According to r2SCAN, orthorhombic CoScLi<sub>2</sub>F<sub>7</sub> (space group Imma, No. 74) has a maximum spin magnetic moment on a single atom of 2.730 μB.
According to PBE+U, Ba2Sr3Cr5O15 (space group P4mm) has a maximum spin magnetic moment on a single atom of 2.360 μB.
At the PBE+U level, tetragonal Mn<sub>2</sub>Sr<sub>5</sub>SbO<sub>10</sub> (space group I4/mmm, No. 139) shows a maximum spin magnetic moment on a single atom of 3.590 μB.
According to r2SCAN, monoclinic Ta<sub>2</sub>MnMg<sub>2</sub>O<sub>8</sub> (space group C2/c, No. 15) has a maximum spin magnetic moment on a single atom of 4.540 μB.
At the PBEsol level, tetragonal MoO<sub>2</sub> (remark: doubtful) shows a maximum spin magnetic moment on a single atom of 1.025 μB.
At the PBE+U level, rhombohedral FeAg<sub>2</sub>C<sub>2</sub>O<sub>6</sub> (space group R-3, No. 148) shows a maximum spin magnetic moment on a single atom of 3.770 μB.
At the PBE level, orthorhombic Cr<sub>2</sub>OSeBr<sub>2</sub> (space group Pmm2, No. 25) (on the lattice of Cr2OSBr2) shows a maximum spin magnetic moment on a single atom of 3.403 μB.
According to PBE+U, triclinic NiCoMn<sub>8</sub>O<sub>10</sub> (space group P1, No. 1) has a maximum spin magnetic moment on a single atom of 4.570 μB.
At the TPSS level, rhombohedral TiFe<sub>2</sub>BaO<sub>6</sub> (space group R3, No. 146) shows a maximum spin magnetic moment on a single atom of 3.723 μB.
At the HSE06@PBE level, rhombohedral Na<sub>2</sub>ReCl<sub>6</sub> (space group R-3, No. 148) (remark: not the ground state) shows a maximum spin magnetic moment on a single atom of 2.216 μB.
At the LAK level, trigonal SnVSr<sub>2</sub>S<sub>6</sub> (space group P-3m1, No. 164) shows a maximum spin magnetic moment on a single atom of 1.086 μB.
According to r2SCAN, La2VCrO6 (space group P21/c) has a maximum spin magnetic moment on a single atom of 2.770 μB.
According to PBEsol, orthorhombic VNbHf<sub>2</sub>O<sub>8</sub> (space group Cmm2, No. 35) (-3% uniaxial strain along [100]) has a maximum spin magnetic moment on a single atom of 1.673 μB and an applied uniaxial stress (σ > 0 for tension) of -13.37 GPa.
According to PBE+U, hexagonal AlCo<sub>4</sub>Eu (space group P6/mmm, No. 191) has a maximum spin magnetic moment on a single atom of 6.740 μB.
According to SCAN, rhombohedral Cr<sub>2</sub>Se<sub>3</sub> (space group R-3, No. 148) (+2.25% uniaxial strain along [0001]) has a maximum spin magnetic moment on a single atom of 2.881 μB. As measured, unstrained Cr2Se3 (R-3) has an ordered moment of 2.6 μB (for Cr, 6.5 K, quoted from the magnetic structure study of Adachi et al.).
At the LDA+U level, Li2NiW2O8 (space group P-1) (+1% biaxial strain in the (010) plane) shows a maximum spin magnetic moment on a single atom of 1.734 μB. When unstrained Li2NiW2O8 (triclinic, P-1) is measured, the ordered moment is 1.8 μB (for Ni, 1.5 K, neutron powder diffraction).